Calculated properties

InGa2As3 (space group Imm2), (010) surface, 18.3 Å film; HSE06@PBE; calculated E_g^dir 1.314 eV
NaLiTi2O4 (space group C2/m); DFT (PBEsol); shortest nearest-neighbor distance 2.030 angstrom
Sn2SeTe (space group P2_1/m), isolated sheet, 2-layer-thick film; r2SCAN+rVV10; cleaving energy 0.5 J/m^2
Ti3Co3SiGe2 (space group P-6); DFT (PBEsol); average volume per atom 13 Å^3/atom
In3Ga2As2Sb3 (space group Cm); DFT (PBEsol); calculated gap between the highest occupied and lowest unoccupied levels 0.000 eV
Bi3Fe3S8 (space group R-3m); DFT (PBE); ΔE_f -0.2 eV/atom
H-LaBO3; DFT (PBE); calculated E_g^dir 4.275 eV
CdS (space group P6_3/mmc), (10-10) surface plane, film 6.6 angstroms in thickness; DFT (r2SCAN); avg. NN distance r_NN 2.673 angstrom; slab thickness d between the centres of the outermost atoms 5.398 angstrom; shortest nearest-neighbor distance 2.659 angstrom
SrHBr (space group P4/nmm), point defect Te_Br, substituted fraction x = 1/16; RPBE (remark: doubtful: it includes the strain energy of another functional's geometry); energy of substitution 2.9 eV
SnPbGe2Si20 (space group P1); PET-OMat-S (machine-learned potential); VRH shear modulus G 50.31 GPa; polycrystalline Young's modulus (Hill) 123.7 GPa; ω_max(Γ) of the simulation cell 480.6 1/cm; mixing enthalpy with respect to Cm SnGeSi10 and Cm PbGeSi10 0.219 meV per atom; isotropic Poisson ratio (VRH) 0.230; longitudinal sound velocity v_l (polycrystalline) 6.624 km s⁻¹
CsRb3Au7Sn2 (space group R3m); DFT (r2SCAN); ΔE_f -0.4 eV/atom
WMo2S6 (space group Cm), isolated sheet, 1 monolayer; PW91 (remark: doubtful: it includes the strain energy of another functional's geometry); ΔE_f -0.9 eV/atom
LaCo2B2 (space group I4/mmm), (100) surface, 5.3 Å film; DFT (PBEsol); surface energy 2.5 J/m^2
Zr2CS MAX phase, point defect Ti_Zr, substituted fraction x = 1/16; DFT (r2SCAN); near-Fermi-level density of states (DOS, window half-width ≈ 0.4 eV) 0.233 states/eV per atom
Mg3As2P4 (space group P-43m); DFT (r2SCAN); average volume per atom 22 Å^3/atom
MoN (space group P3m1); DFT (PBEsol); near-Fermi-level density of states (DOS, window half-width ≈ 0.4 eV) 0.537 states/eV per atom
Ge3N4 (space group I-43d), neutral Ge vacancy, 28-atom cell; DFT (PBEsol); net μ_spin per cell 4 Bohr magnetons; largest local magnetic moment (spin contribution) 0.775 Bohr magnetons
LaCuOSe (space group P4/nmm), (100) surface plane, film 6.0 angstroms in thickness; RPBE; E_vac − E_CBM 1.9 eV
monoclinic HfO2 (space group P21/c), (010) surface, 5.2 Å film; PBE0@PBE; calculated E_g^dir 4.194 eV [lab value: bulk HfO2 (monoclinic, P21/c): smallest direct gap 5.61 eV (powder, 300 K, diffuse reflectance)]
delta-GaSe; HSE06@PBE; calculated E_g^dir 1.508 eV [lab value: GaSe (P63mc): band gap 2.3 eV (film, 3 layers, 77 K, scanning tunnelling spectroscopy)]
TiSiC2 (space group R3m), point defect N_C (next to 1 Si and 3 Ti), doped with 6.25% nitrogen; DFT (PBE); calculated largest gap near E_F 1.180 eV; calculated gap between the highest occupied and lowest unoccupied levels 0.000 eV
CoNiAl2 (space group Pmc2_1); PET-OMat-S (machine-learned potential); lowest q = 0 optical phonon frequency ν_opt (minus sign if imaginary) 73.71 1/cm
Nb3Au2 (space group I4/mmm), (001) surface, 15.1 Å film; DFT (PBEsol) (remark: doubtful: the k-mesh, or the interpolation on it, may be too coarse); near-Fermi-level density of states (DOS, window half-width ≈ 0.2 eV) 0.784 states/eV per atom
CsRb (space group P4/mmm), point defect Cs_Rb⁰, 32-atom host supercell, Cs-rich regime; PET-OMat-S (machine-learned potential) (remark: doubtful: it relaxed to a cell whose proportions differ from the given one's by over 8%); formation enthalpy 0.0 eV